In experiments on CdGeAs2 (I-42d), the C33 is 83.4 GPa (tetragonal, single crystal, 298 K), the C44 is 42.1 GPa (chalcopyrite, single crystal, 290 K, ultrasonic wave velocity) and the C66 is 42.3 GPa (single crystal). chalcopyrite CdGeAs2 (space group I-42d) was studied in vdW-DF2, where its C33 equals 55.6 GPa, its C44 equals 29.6 GPa and its C66 equals 27.4 GPa.

CrLiGe2O6 pyroxene was studied in HSEsol, where its C33 equals 184 GPa, its C44 equals 66.0 GPa and its C66 equals 75.1 GPa.

Ca2N (space group R-3m) was studied in revPBE+D3, where its C33 equals 64.3 GPa, its C44 equals 5.0 GPa and its C66 equals 38.1 GPa.

Experimentally, Fe2O3 (R-3c) has a C33 of 299.2 GPa (single crystal, 298 K, ultrasonic), a C44 of 85 GPa (α, 300 K) and a C66 of 93.5 GPa (hematite, single crystal). Within revPBE, α-Fe2O3 (space group R-3c, rhombohedral) is found to have a C33 of 250 GPa, a C44 of 55.4 GPa and a C66 of 70.2 GPa.